AuRh7 in Fm-3m (-2.4% uniaxial strain parallel to [110]) was studied in GFN1-xTB (tight binding), where its average volume per atom equals 15 Å³ per atom.
TiSeHBr in R3m was studied in r2SCAN+D3(BJ), where its conduction-band effective mass equals 1.24 m₀.
Ag2GeSTe2 in Cmc2_1 was studied in HSE, where its onset energy of strong light absorption (abs. coeff. 10/μm) equals 1.365 eV, its 589 nm reflectivity equals 30.41 %, its 589 nm refractive index equals 3.074, its extinction coefficient at 589 nm equals 1.036, its 193 nm refractive index equals 1.853 and its extinction coefficient at 193 nm equals 1.851.
PdCu4 in P4_2/m (+2.4% (001) biaxial strain) was studied in HSE, where its calculated band gap equals 0.0 eV.
Within PET-OMat-S (machine-learned potential), ScTi2VO6 in R3 (R3 site ordering, fraction of unlike pairs = 100%) is found to have an average volume per atom of 11 Å³ per atom.
Within PET-OMat-S (machine-learned potential), Tl2RhF6 in Fm-3m (-2% uniaxial strain parallel to [110]) is found to have a strain energy of 0.259 meV/atom and a tension-positive uniaxial stress of -0.231 GPa.
Within GGA-PBEsol, WCrMn in Imma is found to have an average volume per atom of 12 Å³ per atom.
CdPb2SnS4 in C2/m was studied in r²SCAN (remark: without LO-TO splitting), where its ω_max(Γ) equals 244 cm^-1.
Al8PAs3Sb4 in C2 (+0.75% uniaxial strain along [010]) was studied in optB88-vdW, where its conduction-band effective mass equals 0.34 m₀.
Mg4Hg2SeTe5 in Cm was studied in HSE, where its calculated Eg (direct) equals 1.516 eV.
Within MACE-MPA-0 (machine-learned potential), La2CoIr3B4C2 in P4_2/nnm is found to have a ΔHf of -0.5 eV atom⁻¹.
CsNiO2 in Cmcm (non-spin-polarized) was studied in HSE, where its calculated band gap equals 0.0 eV.
Within evGW0@r2SCAN, N in R-3c (remark: doubtful: the pseudopotential, basis or grid may have caused an error) is found to have a calculated Eg (direct) of 14.55 eV. As measured, N2 (Pa-3) has an optical gap of 8.5 eV (film, 6 K, VUV absorption).
Within HSE, LiBaCa3B3N6 in R-3m (lattice fixed to that of LiBaSr3B3N6) is found to have a calculated band gap of 3.3 eV.
Within GGA-PBEsol, LaCoGaSi in Cmcm is found to have a bulk modulus B of 104 GPa.
TiW2O8 in P-3m1 (lattice fixed to that of ZrW2O8) was studied in HSE06+D3, where its calculated Eg (direct) equals 3.915 eV and its hole effective mass (harmonic mean over directions) equals 3.632 m₀.
V2O in P-3m1 was studied in mBEEF, where its average volume per atom equals 10 Å³ per atom.
MnNiZn2 in I4/mmm (pressurized to 3 GPa) was studied in r²SCAN, where its average volume per atom equals 12 Å³ per atom.
Within HSE, Zr2NiAu in Pmc2_1 is found to have an average volume per atom of 18 Å³ per atom.
Within vdW-DF2, NiZnSi6N6 in Fm-3m is found to have a calculated band gap of 0.5 eV.
WZn6 in Fm-3m was studied in WC, where its calculated band gap equals 0.0 eV.
Within GGA-PBEsol, Pt2NiAl3 in Ibam is found to have a ΔHf of -0.6 eV atom⁻¹.
Within OFR2, Cs2FeH4 in I4/mmm is found to have a net magnetic moment μ of 0.3 μ_B/atom.
Within HSE, NaGaAsH in P6_3mc is found to have a calculated band gap of 2.1 eV.
Within PBEsol+D3(BJ), CsCuBr2 in P4/nmm is found to have a hole effective mass (harmonic mean over directions) of 1.076 m₀, an elastic constant C11 of 41.07 GPa, an elastic constant C12 of 38.00 GPa, an elastic constant C13 of 10.25 GPa and an elastic constant C33 of 58.77 GPa.
Co3Ni5 in P4/mmm was studied in PET-OMat-S (machine-learned potential), where its Hill-averaged shear modulus GH equals 97.68 GPa, its Young's modulus (Voigt–Reuss–Hill average) equals 250.9 GPa, its elastic constant C11 equals 365.6 GPa, its elastic constant C12 equals 72.78 GPa, its elastic constant C13 equals 148.9 GPa and its elastic constant C33 equals 274.9 GPa.
CdAsP in C2 (pressurized to 2 GPa) was studied in GGA-PBEsol, where its electronic density of states near the Fermi level (within about 0.2 eV) equals 0.318 states/eV per atom.
Within GGA-PBEsol, InAl4BAs6 in P3m1 is found to have a ΔHf of -0.2 eV atom⁻¹.
Within HSE, Ru2RhAgAl6 in Amm2 is found to have an average volume per atom of 14 Å³ per atom.
Within r²SCAN, Bi6O8Se in R-3 is found to have a crystal density of 8.320 g/cm³, a ⟨dNN⟩ of 2.196 Å, a length of lattice vector a of 6.888 Å, a unit cell dimension c of 21.29 Å and a mean Se-site bond distance (CN = 12) of 3.275 Å.
PbHg2STe2 in Imm2 (on the lattice of PbCd2STe2) was studied in r²SCAN, where its hole effective mass (harmonic mean over directions) equals 0.697 m₀.
Within MS0, diamond cubic tin is found to have an electronic density of states near the Fermi level (within about 0.2 eV) of 0.057 states/eV per atom.